Calculations on CuSbTe2 (Pnma) with HSE06 hybrid DFT yield a calculated E_g (direct) of 1.06 eV.

With HSE06+D3, we obtain for BaBiO2I (Pnma) a calculated E_g (direct) of 4.40 eV, a mass density of 7.09 g/cm³ and an E_hull (compound itself excluded from the hull) of 13 meV/atom.

Calculations on CaY4ReIr2AlH24 (P3m1) with HSE06 hybrid DFT yield a calculated E_g (direct) of 3.03 eV.

Calculations on ZnBe3Te4 (I-42m) with r2SCAN meta-GGA yield a calculated E_g (direct) of 2.43 eV.

With HSE06 hybrid DFT, we obtain for LiCu3H4 (I-42m) a calculated E_g (direct) of 2.27 eV, a mass density of 5.07 g/cm³ and an E_hull (compound itself excluded from the hull) of 34 meV/atom.

Calculations on double perovskite Nd2MgTiO6 with HSE06 hybrid DFT (remark: 4f levels left out) yield a calculated E_g (direct) of 5.13 eV.

With r2SCAN meta-GGA, we obtain for BeTa2O6 (P42/mnm) a calculated E_g (direct) of 3.08 eV.

With r2SCANh, we obtain for rock-salt SrTe (Fm-3m) a calculated E_g (direct) of 3.44 eV, a calculated band gap in the presence of spin-orbit coupling of 2.38 eV, a mass density of 4.74 g/cm³ and an E_hull (compound itself excluded from the hull) of -343 meV/atom. Experiment gives SrTe (Fm-3m) a smallest direct gap of 3.6 eV (optical spectroscopy) and a density of 4.83 g/cm³ (rock-salt).